DFT results

Crystal & Space group & measured & Method & Result \\
\hline
rock-salt CrN & Fm-3m & Young's modulus 400 GPa (B1-NaCl); CrN (Fm-3m): Poisson's ratio 0.22 (film) & optB88-vdW & polycrystalline shear modulus G 155 GPa; polycrystalline elastic modulus E 388 GPa; Poisson's ratio of a randomly oriented polycrystal 0.246 \\
chalcopyrite GaAgS$_2$ & I$\bar{4}$2d & shear modulus 19 GPa, Young's modulus 52 GPa, Poisson's ratio 0.37, C11 87.9 GPa (chalcopyrite, Brillouin scattering), C12 56 GPa (average of published measurements), C13 59.2 GPa (tetragonal, single crystal, 298 K) & r²SCAN+D4 & polycrystalline shear modulus G 19.2 GPa; polycrystalline elastic modulus E 52.9 GPa; Poisson's ratio of a randomly oriented polycrystal 0.376; elastic stiffness c11 93.0 GPa; elastic stiffness c12 63.5 GPa; elastic stiffness c13 62.4 GPa \\
GaCr$_2$C & P6$_3$/mmc & - & PBE & polycrystalline shear modulus G 115 GPa; polycrystalline elastic modulus E 280 GPa; Poisson's ratio of a randomly oriented polycrystal 0.222; elastic stiffness c11 309 GPa; elastic stiffness c12 76.4 GPa; elastic stiffness c13 108 GPa \\
diamond-cubic Ge & Fd-3m & shear modulus 54.6 GPa, Young's modulus 128 GPa, Poisson's ratio 0.27 (diamond, 300 K), C11 128.4 GPa (diamond, 298 K), C12 48 GPa (cubic, single crystal, 298 K) & rev-vdW-DF2 & polycrystalline shear modulus G 46.1 GPa; polycrystalline elastic modulus E 111 GPa; Poisson's ratio of a randomly oriented polycrystal 0.199; elastic stiffness c11 106 GPa; elastic stiffness c12 38.8 GPa; elastic stiffness c13 38.8 GPa \\
BiPdGd & F$\bar{4}$3m & Young's modulus 102 GPa (half-Heusler, polycrystal, PEM) & HSE06+D3 & polycrystalline shear modulus G 49.5 GPa; polycrystalline elastic modulus E 127 GPa; Poisson's ratio of a randomly oriented polycrystal 0.285; elastic stiffness c11 164 GPa; elastic stiffness c12 65.9 GPa; elastic stiffness c13 65.9 GPa \\
Mn$_2$SiO$_4$ & Pnma & shear modulus 54.6 GPa (olivine, single crystal, 298 K, Hill average of single-crystal constants, resonance), Poisson's ratio 0.314 (olivine, single crystal, 298 K, Hill average of single-crystal constants, resonance) & r²SCAN+U & polycrystalline shear modulus G 53.0 GPa; polycrystalline elastic modulus E 140 GPa; Poisson's ratio of a randomly oriented polycrystal 0.319; elastic stiffness c11 164 GPa; elastic stiffness c12 92.4 GPa; elastic stiffness c13 86.6 GPa \\
Mn$_2$BaP$_2$ & I4/mmm & - & PBE+U & polycrystalline shear modulus G 26.4 GPa; polycrystalline elastic modulus E 66.9 GPa; Poisson's ratio of a randomly oriented polycrystal 0.268; elastic stiffness c11 112 GPa; elastic stiffness c12 14.3 GPa; elastic stiffness c13 25.7 GPa \\
K$_2$MgC$_2$O$_6$ & R$\bar{3}$m & - & B3LYP & polycrystalline shear modulus G 28.6 GPa; polycrystalline elastic modulus E 72.9 GPa; Poisson's ratio of a randomly oriented polycrystal 0.273; elastic stiffness c11 156 GPa; elastic stiffness c12 51.8 GPa; elastic stiffness c13 22.3 GPa \\
CsMnBr3 & P63/mmc & - & optB86b-vdW & polycrystalline shear modulus G 8.52 GPa; polycrystalline elastic modulus E 22.1 GPa; Poisson's ratio of a randomly oriented polycrystal 0.294; elastic stiffness c11 32.8 GPa; elastic stiffness c12 11.3 GPa; elastic stiffness c13 7.5 GPa \\
chalcopyrite GaCuTe$_2$ & I$\bar{4}$2d & Young's modulus 60.4 GPa (chalcopyrite, ultrasound) & B3LYP & polycrystalline shear modulus G 25.7 GPa; polycrystalline elastic modulus E 64.5 GPa; Poisson's ratio of a randomly oriented polycrystal 0.253; elastic stiffness c11 65.9 GPa; elastic stiffness c12 31.5 GPa; elastic stiffness c13 32.4 GPa \\
CsCl-type CoTi & - & shear modulus 54 GPa, Young's modulus 143 GPa, C11 203 GPa (rectangular parallelepiped resonance), C12 129 GPa (rectangular parallelepiped resonance) & r²SCAN+rVV10 & polycrystalline shear modulus G 91.4 GPa; polycrystalline elastic modulus E 232 GPa; Poisson's ratio of a randomly oriented polycrystal 0.267; elastic stiffness c11 284 GPa; elastic stiffness c12 106 GPa; elastic stiffness c13 106 GPa \\
jamesonite FePb$_4$Sb$_6$S$_{14}$ & - & - & r²SCAN+D4 & polycrystalline shear modulus G 16.7 GPa; polycrystalline elastic modulus E 43.1 GPa; Poisson's ratio of a randomly oriented polycrystal 0.291; elastic stiffness c11 51.4 GPa; elastic stiffness c12 20.8 GPa; elastic stiffness c13 30.2 GPa \\
scheelite-type BaWO4 & I41/a & - & HSE06+D3 & polycrystalline shear modulus G 27.9 GPa; polycrystalline elastic modulus E 73.3 GPa; Poisson's ratio of a randomly oriented polycrystal 0.313; elastic stiffness c11 104 GPa; elastic stiffness c12 60.1 GPa; elastic stiffness c13 44.9 GPa \\
B2 CsI & - & shear modulus 7.1 GPa (cubic, 293 K, polycrystal average from single-crystal data), Young's modulus 18 GPa (cubic, 293 K, polycrystal average from single-crystal data), Poisson's ratio 0.258 (CsCl type, 298 K, Hill average of measured single-crystal constants, ultrasonic pulse), C11 24.5 GPa (CsCl structure, single crystal, 298 K, adiabatic, ultrasonic), C12 6.5 GPa (CsCl type) & r²SCAN+rVV10 & polycrystalline shear modulus G 9.14 GPa; polycrystalline elastic modulus E 22.7 GPa; Poisson's ratio of a randomly oriented polycrystal 0.239; elastic stiffness c11 26.9 GPa; elastic stiffness c12 8.3 GPa; elastic stiffness c13 8.3 GPa \\
alpha-Cr$_2$O$_3$ & - & shear modulus 130 GPa (α-alumina structure, polycrystal, 300 K), Young's modulus 276 GPa (possibly elevated), Poisson's ratio 0.266 (isotropic average of measured elastic constants), C11 374 GPa (single crystal), C12 148 GPa (single crystal), C13 175 GPa (eskolaite, 298 K) & PBE+U & polycrystalline shear modulus G 109 GPa; polycrystalline elastic modulus E 277 GPa; Poisson's ratio of a randomly oriented polycrystal 0.275; elastic stiffness c11 332 GPa; elastic stiffness c12 135 GPa; elastic stiffness c13 150 GPa \\
rock-salt PbSe & Fm-3m & shear modulus 25.3 GPa (300 K, ultrasonic pulse-echo), Young's modulus 66.9 GPa (clausthalite), Poisson's ratio 0.29 (300 K, from measured sound speeds, ultrasonic pulse-echo), C11 123.7 GPa (300 K), C12 19.3 GPa (300 K) & OFR2 & polycrystalline shear modulus G 30.8 GPa; polycrystalline elastic modulus E 77.8 GPa; Poisson's ratio of a randomly oriented polycrystal 0.265; elastic stiffness c11 141 GPa; elastic stiffness c12 12.5 GPa; elastic stiffness c13 12.5 GPa \\
LiCrGe2O6 & P21/c & - & BLYP & polycrystalline shear modulus G 54.5 GPa; polycrystalline elastic modulus E 136 GPa; Poisson's ratio of a randomly oriented polycrystal 0.243; elastic stiffness c11 176 GPa; elastic stiffness c12 70.5 GPa; elastic stiffness c13 54.7 GPa \\
spessartine (Al$_2$Mn$_3$Si$_3$O$_{12}$) & - & shear modulus 93.35 GPa (garnet, 298 K, Hill average from single-crystal constants, resonance), Poisson's ratio 0.274 (garnet, single crystal, 298 K, Hill average of single-crystal constants, resonance), C11 310 GPa (295 K, Brillouin scattering), C12 113.5 GPa (spessartite, garnet, single crystal, 298 K, 95 mol% spessartite) & AM05 & polycrystalline shear modulus G 82.3 GPa; polycrystalline elastic modulus E 212 GPa; Poisson's ratio of a randomly oriented polycrystal 0.285; elastic stiffness c11 279 GPa; elastic stiffness c12 107 GPa; elastic stiffness c13 107 GPa \\
α-Fe2O3 & R-3c & shear modulus 95.2 GPa (hematite, isotropic polycrystalline average), Young's modulus 275 GPa (hematite), Poisson's ratio 0.308 (hematite, polycrystal, 298 K, ultrasonic interferometry), C11 355.9 GPa (single crystal, 298 K, ultrasonic) & r²SCAN+D3 & polycrystalline shear modulus G 88.6 GPa; polycrystalline elastic modulus E 233 GPa; Poisson's ratio of a randomly oriented polycrystal 0.318; elastic stiffness c11 354 GPa; elastic stiffness c12 169 GPa; elastic stiffness c13 142 GPa \\
fluorite CdF$_2$ & Fm$\bar{3}$m & shear modulus 33.01 GPa (fluorite, 295 K, Hill average of single-crystal constants, ultrasonic pulse), Poisson's ratio 0.36 (fluorite, 295 K, Hill average of single-crystal constants, ultrasonic pulse), C11 184 GPa (cubic), C12 68 GPa (fluorite, single crystal, 300 K, ultrasonic) & HSE06 & polycrystalline shear modulus G 30.9 GPa; polycrystalline elastic modulus E 84.3 GPa; Poisson's ratio of a randomly oriented polycrystal 0.364; elastic stiffness c11 182 GPa; elastic stiffness c12 64.7 GPa; elastic stiffness c13 64.7 GPa \\
rock-salt CsH & Fm$\bar{3}$m & - & r²SCAN & polycrystalline shear modulus G 6.64 GPa; polycrystalline elastic modulus E 16.2 GPa; Poisson's ratio of a randomly oriented polycrystal 0.221; elastic stiffness c11 24.7 GPa; elastic stiffness c33 24.7 GPa \\
matlockite-type PbBrF & - & - & optB88-vdW & polycrystalline shear modulus G 17.6 GPa; polycrystalline elastic modulus E 46.7 GPa; Poisson's ratio of a randomly oriented polycrystal 0.326; elastic stiffness c11 76.5 GPa; elastic stiffness c12 40.7 GPa; elastic stiffness c13 37.1 GPa \\
MgCa$_2$Si$_2$O$_7$ & P$\bar{4}$2$_1$m & C11 175 GPa (295 K, piezoelectric resonance), C13 66 GPa (295 K, piezoelectric resonance) & PBEsol & polycrystalline shear modulus G 34.6 GPa; polycrystalline elastic modulus E 92.3 GPa; Poisson's ratio of a randomly oriented polycrystal 0.332; elastic stiffness c11 144 GPa; elastic stiffness c12 89.2 GPa; elastic stiffness c13 51.4 GPa \\
rock-salt LiH & - & shear modulus 35.9 GPa (polycrystal, 298 K, 6Li isotope, ultrasound), Young's modulus 77.6 GPa (polycrystal, 298 K, 7Li isotope, ultrasound), Poisson's ratio 0.086 (polycrystal, 298 K, 7Li isotope, ultrasound), C11 63.6 GPa (single crystal, ultrasonic sound velocity), C12 14.9 GPa (298 K, adiabatic, 7Li isotope) & revPBE+D3 & polycrystalline shear modulus G 58.3 GPa; polycrystalline elastic modulus E 120 GPa; Poisson's ratio of a randomly oriented polycrystal 0.0311; elastic stiffness c11 124 GPa; elastic stiffness c12 2.2 GPa; elastic stiffness c13 2.2 GPa \\